{"compound": "ErCo3C4", "space_group": "P63/m", "method": "PBE", "heat of formation [eV/atom]": 0.43}
{"compound": "TiO2", "space_group": "P3221, No. 154", "system": "under biaxial strain of +0.8% in the (0001) plane", "method": "LAK", "calculated Eg (direct) [eV]": 4.049, "experiment": "unstrained TiO2 (anatase, I41/amd): smallest direct gap = 3.98 eV (experiment quoted from earlier work)"}
{"compound": "HfTi2N3", "space_group": "I4/mmm", "system": "+1.2% biaxial strain in the (100) plane", "method": "PBEsol", "density of states within about 0.2 eV of the Fermi energy [states/eV per atom]": 0.366, "E(ε) − E(0) [meV/atom]": 4.778, "mean in-plane stress (negative in compression) [GPa]": 6.447}
{"compound": "wurtzite ZnTe", "method": "PBEsol", "V/N [Å³/atom]": 27.7, "experiment": "volume = 27.59 Å³/atom (diffraction)"}
{"compound": "Mg4ZnO5", "space_group": "I4/m", "system": "+1% biaxial strain in the (001) plane", "method": "PBEsol", "V/N [Å³/atom]": 9.5}
{"compound": "TiSn2Se6", "system": "sheet, -1.5% uniaxial strain along a shortest lattice vector", "method": "PET-OMat-S+D3(BJ) (machine-learned potential)", "E(ε) − E(0) [meV/atom]": 1.562, "2D uniaxial stress σ (positive in tension) [N/m]": -0.839}
{"compound": "NbMnN", "space_group": "I-4m2", "method": "MACE-MPA-0 (machine-learned potential)", "lowest zone-center optical phonon frequency (negative if imaginary) [cm^-1]": 137.1}
{"compound": "Ta2O5", "space_group": "I4/mmm, No. 139", "system": "pressure: 4 GPa", "method": "PBEsol", "a [Å]": 5.232, "unit-cell parameter c [Å]": 9.411, "ρ_calc [g/cm3]": 5.697, "average nearest-neighbour interatomic distance [Å]": 1.893, "shortest O–neighbor distance in the first coordination shell [Å]": 1.867, "maximum first-shell bond length around oxygen [Å]": 1.913, "experiment": "Ta2O5 (L (β), orthorhombic, P21212) at ambient pressure: density = 8.31 g/cm³ (11-fold superstructure cell, X-ray density)"}
{"compound": "FeTi2O3Se", "space_group": "Cm, No. 8", "method": "PBEsol", "ρ_calc [g/cm3]": 5.422, "average nearest-neighbour interatomic distance [Å]": 2.023, "a [Å]": 11.00, "cell length b [Å]": 3.108, "unit-cell parameter c [Å]": 5.376, "conventional-cell β [degrees]": 111.8}
{"compound": "Na2Be3S4", "space_group": "P-6m2, No. 187", "system": "under biaxial strain of -1.2% in the (0001) plane", "method": "PBEsol", "(0001) out-of-plane strain [%]": 0.603}
{"compound": "Li8PbO6", "space_group": "R-3, No. 148", "method": "HSE06@PBE", "calculated bandgap [eV]": 4.03}
{"compound": "Cs5Sr2As3", "space_group": "I4/mmm, No. 139", "system": "under biaxial strain of +0.75% in the (100) plane", "method": "PBE", "remark": "doubtful: the gap is so narrow that the bands may be crossed or inverted", "calculated bandgap [eV]": 0.07}
{"compound": "CuF", "space_group": "Fm-3m, No. 225", "method": "PBEsol", "remark": "doubtful: the cell is unstable against strain in DFT", "C11 [GPa]": 76.50, "C12 [GPa]": 113.9, "C44 [GPa]": -13.18}
{"compound": "Lu4In4AlGaN10", "space_group": "Pm, No. 6", "method": "PET-MAD-S 1.6 (machine-learned potential)", "V/N [Å³/atom]": 12.0}
{"compound": "In3Ga3P5As", "space_group": "P3m1, No. 156", "system": "[1-100], [0001] shear strain component = +3%", "method": "PBEsol", "remark": "doubtful: the gap is so narrow that the bands may be crossed or inverted", "calculated bandgap [eV]": 0.05}
{"compound": "LaAuTi2O6", "space_group": "P4/mmm, No. 123", "method": "PBE", "bulk elastic modulus [GPa]": 185}
{"compound": "Si2GeO6", "space_group": "C2", "system": "+3.6% biaxial strain in the (001) plane", "method": "GLLB-SC", "remark": "doubtful", "harmonic average of the effective mass of holes over crystal directions [m_e]": 3.878}
{"compound": "Zr3Nb2Cr3N8", "space_group": "Pm", "system": "on the lattice of Ti3Nb2Cr3N8", "method": "PBEsol", "density of states within about 0.4 eV of the Fermi energy [states/eV per atom]": 0.386, "degree of spin polarisation around EF [%]": 3.07, "highest spin magnetic moment among all atomic sites [Bohr magnetons]": 1.633}
{"compound": "Ca3Ru2", "space_group": "P4132", "method": "PBEsol", "density of states within about 0.4 eV of the Fermi energy [states/eV per atom]": 0.942}
{"compound": "Sn2GeSe6", "space_group": "P-31m, No. 162", "system": "under biaxial strain of +2.4% in the (0001) plane", "method": "r2SCAN0", "calculated bandgap [eV]": 1.82}
{"compound": "AuInAl", "space_group": "F-43m, No. 216", "method": "PBE", "lowest zone-center optical phonon frequency (negative if imaginary) [cm^-1]": 138.4}
{"compound": "CdPSe3", "system": "atomically thin sheet, biaxially strained in plane by +1%", "method": "r2SCAN", "remark": "doubtful", "lowest zone-center optical phonon frequency (negative if imaginary) [cm^-1]": 23.18}
{"compound": "half-Heusler ScPdSb", "space_group": "F-43m", "system": "+2.25% biaxial strain in the (110) plane", "method": "PBEsol", "ρ_calc [g/cm3]": 7.096, "average nearest-neighbour interatomic distance [Å]": 2.725, "shortest Sc–neighbor distance in the first coordination shell [Å]": 2.721, "maximum first-shell bond length around scandium [Å]": 2.777, "(110) out-of-plane strain [%]": -1.826}
{"compound": "KLaHf2O6", "space_group": "P4/mmm, No. 123", "method": "MACE-MPA-0 (machine-learned potential)", "remark": "without LO-TO splitting", "highest Γ-point phonon frequency [cm^-1]": 769}
{"compound": "BN", "space_group": "P-6m2, No. 187", "system": "under biaxial strain of -2.4% in the (0001) plane", "method": "LDA", "V/N [Å³/atom]": 8.3, "experiment": "unstrained BN (F-43m): volume = 5.91 Å³/atom (diffraction)"}
{"compound": "YScAl2O6", "space_group": "P21/c, No. 14", "method": "PBEsol", "V/N [Å³/atom]": 11.3}
{"compound": "InCo3Ga2O9", "space_group": "Cmcm, No. 63", "method": "PBE+U", "highest spin magnetic moment among all atomic sites [Bohr magnetons]": 2.960}
{"compound": "Li4NbO4", "space_group": "I4/m, No. 87", "system": "pressure: 16 GPa", "method": "PBE", "V/N [Å³/atom]": 9.5}
{"compound": "Zr2Ti3N5", "space_group": "C2/m, No. 12", "system": "-1.2% strain applied along the [001] axis", "method": "PBE", "V/N [Å³/atom]": 10.6}
{"compound": "SnGeSe2", "system": "sheet", "method": "r2SCAN+rVV10", "calculated Eg (direct) [eV]": 1.470}
{"compound": "TiSSe", "system": "sheet, +1.2% uniaxial strain in its plane, at right angles to a shortest lattice vector", "method": "revPBE", "WF [eV]": 5.37}
{"compound": "InBNAs", "space_group": "R3m, No. 160", "method": "LDA", "lowest zone-center optical phonon frequency (negative if imaginary) [cm^-1]": 106.6}